Task: estimate the DFT-PBEsol result for Sn2BO3Br [P321].
Answer: calculated band gap 2.47 eV

Q: What does WC give for BaSrMg4As4 [C2/m]?
A: The calculated band gap is 1.32 eV.

Q: What does DFT-HSE06 give for CaPdNiP2 [I-4m2] (+2.4% uniaxial strain along [001])?
A: The calculated band gap is 0.00 eV.

Q: What does SCAN+rVV10 give for Lu2Sn2O7 (lutetium stannate) [C2/m]?
A: The calculated band gap is 2.98 eV.

Task: estimate the r2SCAN+D4 result for Hg2Te2Se3S [Cm] (+0.75% biaxial strain in the (001) plane).
Answer: calculated band gap 0.55 eV

Q: What does sX-LDA give for CdY2ScN [P4/mmm]?
A: The calculated band gap is 0.00 eV.

Task: estimate the DFT-HSE06 result for In3AlGa3SbAs6 [Cm].
Answer: calculated band gap 0.50 eV

Task: estimate the DFT-r2SCAN result for AgMnO2 [C2/m] (remark: not the ground state; doubtful).
Answer: calculated band gap 0.25 eV
In experiments on AgMnO2 (C2/m), the band gap is 1.43 eV (powder, indirect optical transition).